Computed values

HSE06@PBE run on Cs2PdC2(11-20) surface (space group P-3m1), 8.6 Å film finished: theoretical direct band gap = 2.268 eV
SCAN run on 2H-aluminum nitride(10-10) surface, 8.1 Å film finished: theoretical direct band gap = 3.103 eV; vs measured: bulk AlN (adamantine, P63mc): band gap = 6.2 eV (300 K)
HSE06@PBE run on GeSiO4 (space group Pc), (010) surface, 21.2 Å film finished: theoretical direct band gap = 4.902 eV
DFT-PBEsol run on Al3InP2Sb2 (space group Cm), (010) surface, 10.6 Å film finished: theoretical direct band gap = 0.948 eV
LDA (VWN) run on P-gold(I) bromide, atomically thin sheet, 1 layer finished: theoretical direct band gap = 1.829 eV
DFT-PBE run on Cd2ZnSSe2(100) surface (space group I-4m2), 4.2 Å film finished: theoretical direct band gap = 1.967 eV
DFT-PBE run on Ga5As2Sb3(11-20) surface (space group R3m), 8.4 Å film finished: theoretical direct band gap = 0.998 eV
DFT-PBE run on diamond cubic silicon(001) surface, 5.4 Å film, hydrogen-capped finished: theoretical direct band gap = 2.028 eV; vs measured: bulk Si (Fd-3m): smallest direct gap = 3.4 eV (300 K)
HSE06@PBE run on SrCaSn(010) surface (space group Pnma), 10.3 Å film finished: theoretical direct band gap = 0.554 eV
DFT-HSE06 run on MgScGaO4 (space group R3m) finished: theoretical direct band gap = 4.993 eV
HSEsol run on ScInN2, (110) film, about 9 Å thick ({100} on the underlying cubic axes), with Y for the outermost Sc finished: theoretical direct band gap = 0.980 eV
DFT (LDA) run on W2Se3S (space group Cm) finished: theoretical direct band gap = 1.327 eV
HSE06@PBE run on WMoSe2Te2 (space group Cm) finished: theoretical direct band gap = 1.417 eV
HSE06@PBE run on Sr2CN2Cl2 (space group C2/m), (010) surface, 4.2 Å film finished: theoretical direct band gap = 4.371 eV
HSE06@PBE run on NaSbO2 (space group C2/c), (001) surface, 8.7 Å film finished: theoretical direct band gap = 3.045 eV
DFT-PBE run on diamond-cubic germanium(110) surface (space group Fd-3m), 8.0 Å film, hydrogen-capped finished: theoretical direct band gap = 1.098 eV
SCAN run on pyrite-type platinum diphosphide(001) surface (space group Pa-3), 5.7 Å film finished: theoretical direct band gap = 0.635 eV
HSE03 run on GeSb2Se2Te2 (space group R3m), atomically thin sheet, 2 layers finished: theoretical direct band gap = 0.242 eV
DFT-PBEsol run on Sn2GeSTe2 (space group P3m1), (11-20) surface, 8.4 Å film finished: theoretical direct band gap = 0.751 eV
DFT-HSE06 run on SnPbSeTe(100) surface (space group P4/nmm), 8.8 Å film finished: theoretical direct band gap = 1.168 eV
SCAN run on BeO (space group P42/mnm) finished: theoretical direct band gap = 8.046 eV; vs measured: BeO (wurtzite, P63mc): band gap = 10.63 eV (77 K, direct)
HSE06@PBE run on GaAlN2 (space group P3m1), (11-20) surface, 7.8 Å film finished: theoretical direct band gap = 3.489 eV
DFT-PBE run on LaSbTe (space group P4/nmm), (100) surface, 4.4 Å film finished: theoretical direct band gap = 0.272 eV
HSE06@PBE run on WMoSe4 (space group Pmmn), atomically thin sheet, 1 layer finished: theoretical direct band gap = 1.956 eV; vs measured: bulk WMoSe4 (alloy, P63/mmc): smallest direct gap = 1.6 eV (80 K, reflectance)
HSE06@PBE run on SnGeSe2 (space group P2_1/m), atomically thin sheet, 4 layers finished: theoretical direct band gap = 1.260 eV
HSE06@PBE run on MgZn5O6 (space group P31m) finished: theoretical direct band gap = 2.857 eV
HSE06@PBE run on SrHfCO(11-20) surface (space group R3m), 3.4 Å film finished: theoretical direct band gap = 1.429 eV
HSE06@PBE run on BN (space group F-43m) finished: theoretical direct band gap = 10.61 eV; vs measured: BN (hexagonal (layered), P63/mmc): smallest direct gap = 6.42 eV (film, 300 K, photocurrent excitation spectroscopy)
HSE03 run on In3NAs2(100) surface (space group Imm2), 6.0 Å film finished: theoretical direct band gap = 1.264 eV
DFT-PBEsol run on Cs2PtC2(11-20) surface (space group P-3m1), 8.4 Å film finished: theoretical direct band gap = 0.822 eV
DFT-PBEsol run on LaSi2TaO8(100) surface (space group I-4m2), 3.4 Å film finished: theoretical direct band gap = 1.783 eV
vdW-DF-cx run on PbBrI (space group R3m), sheet, 3 layers finished: theoretical direct band gap = 2.380 eV